Calculated properties

rhombohedral Hg₆Tl [R3̄, #148]
functional: r²SCAN+rVV10
bulk modulus: 30 GPa

tetragonal HfNiIr₂ [P4/mmm, #123]
functional: r²SCAN
bulk modulus: 262 GPa

orthorhombic Na₂AgSb [Cmcm, #63]
functional: r²SCAN
bulk modulus: 27 GPa

SrN2 [I4/mmm]
functional: r²SCAN+rVV10
bulk modulus: 78 GPa
expt.: bulk modulus = 78 GPa (298 K, synchrotron powder XRD in a diamond-anvil cell)

monoclinic RbNaTiO₃ [C2/c, #15]
functional: r²SCAN
bulk modulus: 68 GPa

monoclinic YCrO₄F [P2₁/c, #14]
functional: r²SCAN
bulk modulus: 91 GPa

Ca3Pt2Si2 [Pbcm]
functional: r²SCAN
bulk modulus: 79 GPa

monoclinic Y₅PdSe₄ [C2/m, #12]
functional: r²SCAN
bulk modulus: 74 GPa

InGa3O6 [P-1]
functional: r²SCAN+rVV10
bulk modulus: 168 GPa

monoclinic Mg₃NiGa₃ [C2/m, #12]
functional: r²SCAN
bulk modulus: 67 GPa

chalcopyrite ZnGeP2 [I-42d]
functional: r²SCAN+rVV10
bulk modulus: 87 GPa
expt.: bulk modulus = 79 GPa (energy-dispersive x-ray diffraction in a diamond anvil cell)

rhombohedral Sc₂AsS [R3̄m, #166]
functional: GGA-PBEsol
bulk modulus: 99 GPa

orthorhombic CaLaGa₂ [Amm2, #38]
functional: r²SCAN
bulk modulus: 47 GPa

arsenopyrite-type IrN₂
functional: r²SCAN
bulk modulus: 367 GPa
expt.: bulk modulus = 428 GPa

orthorhombic Ni₄InSb [Cmcm, #63]
functional: r²SCAN
bulk modulus: 155 GPa

cubic NaW₂O₆ [Fm3̄m, #225]
functional: r²SCAN
bulk modulus: 246 GPa

rhombohedral Y₂Mn₂Co₁₅ [R3̄m, #166]
functional: r²SCAN
bulk modulus: 155 GPa

tetragonal Ti₃Tc₂Al [P4/mmm, #123]
functional: r²SCAN
bulk modulus: 168 GPa

rhombohedral Ta₂V₃Mn [R3̄m, #166]
functional: GGA-PBEsol
bulk modulus: 231 GPa

cubic ThNiSn [F4̄3m, #216]
functional: r²SCAN
bulk modulus: 105 GPa

cubic MgF₂ [Pa3̄, #205]
functional: r²SCAN+rVV10
bulk modulus: 119 GPa
expt.: bulk modulus = 123 GPa (PdF2 type)

triclinic La₄MgTi₃O₁₂ [P1̄, #2]
functional: r²SCAN
bulk modulus: 164 GPa

orthorhombic TaRhGe [Pnma, #62]
functional: r²SCAN
bulk modulus: 236 GPa

CuAsTe [Pnma]
functional: r²SCAN+rVV10
bulk modulus: 63 GPa

EuGe2-type CaSi2 [P-3m1]
functional: r²SCAN+rVV10
bulk modulus: 66 GPa

orthorhombic ZrSn₂ [Fddd, #70]
functional: r²SCAN+rVV10
bulk modulus: 99 GPa

UIrGe [Pnma]
functional: r²SCAN+rVV10
bulk modulus: 162 GPa

NiRu63 [Fmm2]
functional: r²SCAN
bulk modulus: 338 GPa

Zr2NiGa8 [P4/mmm]
functional: r²SCAN
bulk modulus: 109 GPa

ThSnPo [P4/nmm]
functional: r²SCAN
bulk modulus: 68 GPa

rhombohedral MgAl₂Se₂S₂ [R3̄m, #166]
functional: r²SCAN
bulk modulus: 27 GPa

rhombohedral Zr₄MoC₅ [R3̄m, #166]
functional: r²SCAN
bulk modulus: 252 GPa